DFT results

1. Ni3Sn-type Mg$_{0.75}$Cd$_{0.25}$: r2SCAN mean atomic volume 21.3 Å^3/atom
2. YbB$_{6}$ (ytterbium hexaboride) in Pm$\bar{3}$m, cubic: RPBE mean atomic volume 10.3 Å^3/atom
3. TbMnO$_{3}$ (terbium manganite) in Pnma, orthorhombic: SCAN unit cell dimension a 5.819 Å, lattice constant b 7.368 Å, lattice constant c 5.249 Å [experiment: a = 5.302, b = 5.856, c = 7.4 Å (orthorhombic distorted perovskite, 300 K, Pbnm setting, powder neutron diffraction, on the paper's own axes)]
4. Rb$_{2}$CuCl$_{4}$ (rubidium tetrachlorocuprate(II)) in Cmce, orthorhombic: vdW-DF2 unit cell dimension a 16.017 Å, lattice constant b 7.294 Å, lattice constant c 7.292 Å [experiment: a = 15.534, b = 7.197, c = 7.187 Å (diffraction, on the paper's own axes)]
5. BaSO$_{4}$ (barium sulphate) in Pnma, orthorhombic: PBE formation energy -2.23 eV atom⁻¹ [experiment: formation enthalpy = -1473.2 kJ/mol (298 K)]
6. Cs$_{2}$ZnGe$_{3}$Se$_{8}$ in P2$_{1}$2$_{1}$2$_{1}$, orthorhombic: AM05 (remark: it relaxed far from the starting structure) formation energy -0.65 eV atom⁻¹
7. B2 TiCo in Pm-3m: r2SCAN elastic modulus C$_{33}$ 277 GPa, elastic modulus C$_{44}$ 91.5 GPa, elastic modulus C$_{66}$ 91.5 GPa [experiment: C44 = 68 GPa (rectangular parallelepiped resonance)]
8. Be2C in Fm-3m: revPBE+D3 unit cell dimension a 4.241 Å [experiment: a = 4.35 Å (CaF2 type)]